First-principles data

Pb2ZrSnO6 [I4mm], under biaxial strain of +1% in the (001) plane
functional: GGA-PBE
theoretical band gap: 2.32 eV

HfZrO4 [Pc], -1.5% biaxial strain in the (001) plane
functional: HSE06@PBE
theoretical band gap: 5.81 eV

Cd3ZnSe4 [Pm]
functional: HSE06@PBE
theoretical band gap: 1.57 eV

magnesium phosphide [Pn-3m]
functional: HSE06@PBE
theoretical band gap: 1.82 eV
experimental value: Mg3P2 (Ia-3): band gap = 1.6 eV (approximate value)

CsZn2Al2 [I4/mmm]
functional: DFT-LDA
theoretical band gap: 0.00 eV

WMoS4 [P-3m1], on the lattice of WMoSe4
functional: rev-vdW-DF2
theoretical band gap: 0.38 eV
experimental value: unstrained WMoS4 (alloy, P63/mmc): band gap = 1.4 eV (photoluminescence at ambient conditions)

Bi2Sb4Se3Te6, sheet, +2% biaxial strain in its plane
functional: GGA-PBE
theoretical band gap: 0.48 eV

BaTiO3 [C2221]
functional: HSEsol
theoretical band gap: 3.41 eV
experimental value: BaTiO3 (P4mm): band gap = 3.1 eV (single crystal)

ScInN2 [R-3m], under biaxial strain of -0.8% in the (0001) plane
functional: HSE03
theoretical band gap: 2.83 eV

antifluorite potassium selenide
functional: GW (G0W0@PBE)
theoretical band gap: 3.83 eV

BaSnO2Te [P4/mmm]
functional: PW91
theoretical band gap: 0.00 eV

Ga4SeS3 [P3m1], +1.6% biaxial strain in the (0001) plane, other dimensions held
functional: HSE06@PBE
theoretical band gap: 1.80 eV

NaBiZr2O6 [P4mm]
functional: r²SCAN
theoretical band gap: 3.28 eV

NaLiCr2F8 [Immm], +2.4% biaxial strain in the (100) plane, other dimensions held
functional: revPBE
theoretical band gap: 1.52 eV

In2MoO6 [P4_2/mnm]
functional: HSE
theoretical band gap: 2.23 eV

AgBi2 [I4/mmm], on the lattice of AgIn2
functional: GGA-PBEsol
theoretical band gap: 0.00 eV
experimental value: unstrained AgBi2 (phase not stated): band gap = 0 eV (a metal, no gap)